Calculated properties

According to PBEsol+D3(BJ), CdSiAs2 [Amm2] has a near-Fermi-level density of states (DOS, window half-width ≈ 0.4 eV) of 0.260 states/eV per atom. At the DFT-LDA level, BaSr2Ag3O6 [C2/m] shows a near-Fermi-level density of states (DOS, window half-width ≈ 0.4 eV) of 0.186 states/eV per atom. According to GFN1-xTB (tight binding), Si2CGe [Cmm2] has a near-Fermi-level density of states (DOS, window half-width ≈ 0.4 eV) of 0.057 states/eV per atom. In the lab, unstrained CrB2 (hexagonal C32 (AlB2-type), P6/mmm) shows an ordered moment of 0.5 μB (single crystal, for Cr, neutron scattering). At the rVV10 level, AlB2-type chromium diboride (uniaxial strain ∥ [0001]: -0.5%) shows a near-Fermi-level density of states (DOS, window half-width ≈ 0.4 eV) of 0.700 states/eV per atom, a maximum atom-resolved spin moment of 1.344 μ_B, a strain energy per atom of 0.186 meV atom⁻¹ and a σ_uniaxial (tensile > 0) of -1.620 GPa.